| Crystal | Symmetry | Case | observed | Theory | Remark | Result |
|---|---|---|---|---|---|---|
| InAuSb2 | Pmm2 | - | - | HSE06 hybrid DFT | doubtful: the cells may differ in a second way, such as a distortion that only some of them made, so their differences needn't come from the stated change | density of states within about 0.2 eV of the Fermi level 0.388 states/eV per atom; mean Fermi velocity 10.17 10⁵ m/s |
| AuAgSb4 | P2/m | - | - | DFT (PBEsol) | - | mean distance from the Sb site to its 10 nearest neighbours 3.336 Å |
| Rb2NaInF6 | I4/m | +3.6% biaxial strain parallel to (110), zero out-of-plane strain | - | DFT (PBEsol) | - | mean electronic relative permittivity 2.133; long-wavelength refractive index (mean over directions) 1.461 |
| bismuth oxyselenide (Bi2O2Se) | I4/mmm | - | volume 18.49 Å³/atom (diffraction) | HSE06 hybrid DFT | - | volume 18.4 Å³/atom |
| Sn2SSeTe2 | P3m1 | - | - | r2SCAN+D3(BJ) | without LO-TO splitting | highest zone-center phonon 278 cm-1 |
| LaCuTe | P4/nmm | - | - | DFT (PBEsol) | - | density of states within about 0.2 eV of the Fermi level 0.157 states/eV per atom |
| Lu2NS | P63/mmc | - | - | DFT-LDA | - | density of states within about 0.2 eV of the Fermi level 0.312 states/eV per atom |
| scheelite-type YVO4 | I41/a | -1% uniaxial strain along [001] | unstrained YVO4 (I41/amd): size of the birefringence 0.2268 (single crystal, at 589 nm, positive uniaxial); unstrained YVO4 (tetragonal, I41/amd): refractive index 2.1 (single crystal, average index) | r2SCAN meta-GGA | - | lowest optical phonon at the zone centre (negative if imaginary) 153.9 cm⁻¹; mean electronic relative permittivity 4.617; long-wavelength refractive index (mean over directions) 2.149; birefringence (extraordinary less ordinary index) -0.094 |